When unstrained PbO (P4/nmm) is measured, the smallest direct gap is 2.84 eV (300 K, optical absorption). β-lead(II) oxide (Pbcm) (+0.8% uniaxial strain parallel to [001]) was studied in rev-vdW-DF2, where its theoretical minimum direct band gap equals 2.191 eV.
tetragonal Ni$_{2}$CoAl$_{3}$ (P4/mmm) was studied in r²SCAN (remark: doubtful: it includes the strain energy of another functional's geometry), where its formation enthalpy equals -0.62 eV/atom.
Within HSE, orthorhombic TaW$_{2}$C (Cmmm) is found to have a theoretical energy band gap of 0.00 eV.
triclinic Pt$_{4}$PdNi$_{7}$ (P$\bar{1}$) was studied in GGA-PBEsol, where its theoretical energy band gap equals 0.00 eV.
tetragonal Ru$_{2}$CoPt$_{4}$Cu (P4/mmm) ((001) biaxial strain, ε = -1%) was studied in PET-OMat-S (machine-learned potential), where its atomic volume equals 14.1 Å³ per atom.
triclinic MgGaAlSe$_{2}$TeS (P1) (ordering with P1 symmetry, 50% of pairs unlike) was studied in HSE, where its density equals 3.947 g/cc, its mean NN distance equals 2.406 angstrom, its unit-cell edge length a equals 6.769 angstrom, its cell length b equals 8.285 angstrom and its lattice constant c equals 10.68 angstrom.
triclinic Te$_{2}$O$_{3}$F$_{2}$ (P$\bar{1}$) (+1.2% uniaxial strain parallel to [100]) was studied in r2SCAN+D3(BJ), where its absorption edge at α = 10 μm⁻¹ equals 4.173 eV, its optical reflectance for 589 nm light equals 13.24 %, its refractive index at 589 nm equals 2.144, its optical extinction coefficient at a wavelength of 589 nm equals 0.000, its refractive index at 193 nm equals 2.096 and its optical extinction coefficient at a wavelength of 193 nm equals 0.993.
Within r²SCAN, rhombohedral CuCPS (R3m) is found to have an electron band mass of 0.71 m0.
chalcopyrite cadmium tin arsenide was studied in r²SCAN, where its atomic volume equals 28.4 Å³ per atom.
WCoNi2 (I4/mmm) was studied in HSE, where its theoretical energy band gap equals 0.00 eV.
Within r²SCAN, rhombohedral Hg$_{7}$Se$_{5}$Te$_{2}$ (R3m) ((0001) biaxial strain, ε = +0.75%) is found to have an atomic volume of 31.6 Å³ per atom.
Within r²SCAN, monoclinic Cu$_{2}$B$_{2}$S$_{3}$Se (Pc) (+1.5% uniaxial strain parallel to [100]) is found to have an absorption edge at α = 10 μm⁻¹ of 3.035 eV, an optical reflectance for 589 nm light of 26.87 %, a refractive index at 589 nm of 3.152, an optical extinction coefficient at a wavelength of 589 nm of 0.001, a refractive index at 193 nm of 2.649 and an optical extinction coefficient at a wavelength of 193 nm of 1.175.
Within GGA-PBEsol, rhombohedral MgZn$_{6}$S$_{6}$Se (R3m) (at p = 0.5 GPa) is found to have an atomic volume of 20.0 Å³ per atom.
rhombohedral TiNb$_{3}$Co$_{7}$Cu (R3m) was studied in r²SCAN, where its unit-cell edge length a equals 4.735 angstrom, its lattice constant c equals 23.01 angstrom, its density equals 8.949 g/cc, its mean NN distance equals 2.446 angstrom, its shortest Ti–neighbor distance in the first coordination shell equals 2.630 angstrom and its longest Ti–X distance (X = first-shell neighbor) equals 2.887 angstrom.
orthorhombic Fe$_{2}$CoAl$_{2}$Ga$_{2}$ (Fmmm) ((001) biaxial strain, ε = -3%) was studied in PBEsol+DMFT, where its theoretical energy band gap equals 0.00 eV.
Cu3NiSe2S2 (Cmm2) was studied in HSE, where its formation enthalpy equals -0.13 eV/atom.
Ni$_{3}$In$_{2}$Se$_{2}$ shandite was studied in GGA-PBEsol, where its formation enthalpy equals -0.35 eV/atom.
Within SCAN+rVV10, KYbO2 (R-3m) (on the lattice of RbYbO2) is found to have an electron band mass of 0.43 m0.
Within DFT-LDA, monoclinic scandium oxybromide (C2/m) (at the lattice parameters of ScOI) is found to have an electron band mass of 1.56 m0.
MgPb5Se6 (R32) was studied in MACE-MPA-0 (machine-learned potential), where its atomic volume equals 35.0 Å³ per atom.
Within TPSS, tetragonal TiNi$_{4}$Al$_{5}$ (P4/mmm) ((001) biaxial strain, ε = -2%) is found to have a theoretical energy band gap of 0.00 eV.
LaAgAuGa2 (P4/nmm) was studied in WC, where its density of states within about 0.2 eV of the Fermi energy equals 0.600 states/eV per atom.
Experimentally, unstrained LuVO4 (I41/amd) has a band gap of 3.8 eV (single crystal). zircon-type lutetium orthovanadate (I4$_{1}$/amd) ((001) biaxial strain, ε = +3%) was studied in HSE, where its theoretical minimum direct band gap equals 4.622 eV, its hole eff. mass (directional harmonic avg.) equals 3.937 m0, its total energy per atom referenced to zero strain equals 16.47 meV per atom and its mean in-plane normal stress in the tension-positive convention equals 6.455 GPa.
Within GGA-PBEsol, cubic CeLi$_{2}$In (Fm$\bar{3}$m) is found to have a net magnetic moment μ of 0.23 μ_B/atom.
triclinic C$_{4}$H$_{5}$F$_{3}$O$_{3}$ (P$\bar{1}$) (at p = 6 GPa) was studied in rVV10, where its theoretical energy band gap equals 4.67 eV.
Within GGA-PBEsol, Ba2ScNbO6 (Amm2) is found to have a lowest Γ-point phonon frequency excluding acoustic modes (imaginary reported as negative) of 88.26 cm^-1, a mean high-frequency relative permittivity of 5.166 and a static refractive index n(0) averaged over directions of 2.273.
Within r²SCAN, Fe10InSn (C2/m) is found to have a density of 8.291 g/cc, a mean NN distance of 2.517 angstrom, a unit-cell edge length a of 8.385 angstrom, a cell length b of 8.467 angstrom, a lattice constant c of 4.937 angstrom and a conventional unit-cell parameter β of 115.1 degrees.
orthorhombic SrCa$_{3}$S$_{4}$ (Cmmm) was studied in PET-OMat-S (machine-learned potential), where its incompressibility equals 55 GPa.
Within SevenNet-0 (machine-learned potential), ZnPtF6 (R-3) is found to have an incompressibility of 34 GPa.
Within DFT-LDA, ScCoC (P42/mmc) (spins alternating (100) planes) is found to have a density of states within about 0.4 eV of the Fermi energy of 0.687 states/eV per atom.
monoclinic Hf$_{2}$Ag$_{2}$ZnF$_{14}$ (C2/m) was studied in SevenNet-l3i5 (machine-learned potential), where its atomic volume equals 15.0 Å³ per atom.
CaMnF6 (P312) was studied in MACE-MPA-0 (machine-learned potential), where its incompressibility equals 45 GPa.